Crystal & Space group & System & Method & Remark & Result & experiment \\
\hline
ordered Al$_{0.5}$In$_{0.5}$N & R3m & - & PBEsol & - & lattice constant a 3.300 Å; lattice constant c 16.39 Å; density 5.471 g/cm³; mean distance to the nearest neighbour 1.951 Å; mean distance from Al to its 4 nearest neighbours 1.953 Å & - \\
Cd3SeS2 & Imm2 & (100) surface, 10.4 Å film & PBEsol & - & ionization energy 5.85 eV & - \\
ordered Si$_{1.5}$Ge$_{0.5}$C(110) surface & C222$_1$ & film 4.6 angstroms in thickness & LDA & - & ionization energy 4.44 eV & - \\
HfSnS4 & Imma & Cr substituting for Sn, 1 in 4 & PBEsol & - & substitution energy -0.36 eV & - \\
1T-titanium(IV) selenide & - & - & optB88-vdW & - & volume 22.5 Å³/atom & volume 21.80 Å³/atom (diffraction) \\
AuNiPdSn & P3m1 & - & PBEsol & - & energy of formation -0.07 eV/atom & - \\
AlSb (aluminium antimonide) & - & neutral vacant Sb site, simulation box of 32 atoms & HSEsol & - & theoretical gap between filled and empty levels 0.000 eV & - \\
B20 cobalt monosilicide & P2$_1$3 & Ni atom occupying a Co lattice site, substitution level 1/16 & SevenNet-l3i5 (machine-learned potential) & - & substitution energy 0.33 eV & - \\
SnGeS$_2$Te$_2$ & - & 2D sheet & r²SCAN & - & density of states within about 0.4 eV of the Fermi level 0.271 states/eV per atom & - \\
AlB2-type hafnium diboride & - & Cl atom occupying a B lattice site, substitution level 1/16 & PBEsol & - & substitution energy 8.23 eV & - \\
Cs2NaAlCl6 & Fm-3m & Li substituting for Na, 1 in 4 & HSE06 & - & theoretical widest gap near the Fermi level 5.563 eV; theoretical gap between filled and empty levels 5.563 eV & - \\
RuAl$_2$ & I4/mmm & - & RPBE & doubtful: it includes the strain energy of another functional's geometry & energy of formation -0.65 eV/atom & - \\
RhCo(11$\bar{2}$0) surface & P$\bar{6}$m2 & film 9.3 angstroms in thickness & PBEsol & - & theoretical band gap 0.00 eV & - \\
ordered Cd$_{0.8}$Zn$_{0.2}$Te & P1 & - & optB88-vdW & - & theoretical band gap 0.73 eV & Cd0.8Zn0.2Te (alloy, F-43m): band gap 1.57 eV (300 K, optical transmission cut-on) \\
Sn$_3$ZnO$_4$ & Pmm2 & 2D sheet, number of layers: 2 & r2SCAN+D3(BJ) & - & hole mass (harmonic mean over directions) 0.671 m_e & - \\
ordered In$_{0.5}$Ga$_{0.5}$(110) surface & Pm$\bar{3}$m & film 10.0 angstroms in thickness & PBE & - & density of states within about 0.2 eV of the Fermi level 0.457 states/eV per atom & - \\